Q: What does PBEsol give for BeLiP in P4/nmm, No. 129 (uniaxial strain ∥ [001]: +1.5%)?
A: The lattice parameter along the a axis is 3.575 Å, the c-axis length is 6.041 Å, the calculated density is 2.019 g/cm3, the mean nearest-neighbor separation is 2.345 Å, the minimum distance from P to its nearest neighbors is 2.219 Å and the distance from P to its farthest first-shell neighbor is 2.219 Å.
Experiment gives unstrained BeLiP (anti-PbFCl type, P4/nmm) a density of 1.98 g/cm³. Experiment gives unstrained BeLiP (P4/nmm) a = 3.617, c = 6.032 Å (diffraction).

Q: What does rVV10 give for ZrSeTe in C2/m, No. 12?
A: The atomic volume is 29 A^3/atom.

Q: What does PBEsol give for PdCoGe₄ in R3̄m, No. 166 (biaxially strained by -2% in the (0001) plane) (remark: doubtful)?
A: The strain energy E_s is 4.052 meV per atom.

Q: What does r2SCAN give for Lu₂Ba₂O₅ in P4/mmm, No. 123 (8 GPa)?
A: The static relative permittivity is 31.

Q: What does GW (G0W0 from PBE) give for CsSnP in R3m?
A: The calculated E_g is 0.9 eV.

Q: What does r2SCAN give for TiZrBa₂S₆ in Fm3̄m, No. 225?
A: The calculated density is 4.216 g/cm3, the mean nearest-neighbor separation is 2.633 Å, the lattice parameter along the a axis is 9.847 Å and the mean bond length between the S site and its 2 nearest neighbours is 2.462 Å.

Task: estimate the PBEsol+D3(BJ) result for KHI₂ in I4/mcm, No. 140 (biaxially strained by -1.5% in the (001) plane).
Answer: calculated E_g 3.7 eV

Q: What does evGW0@r²SCAN give for GaIn₄P₄Sb in Imm2, No. 44?
A: The calculated minimum direct band gap is 0.854 eV.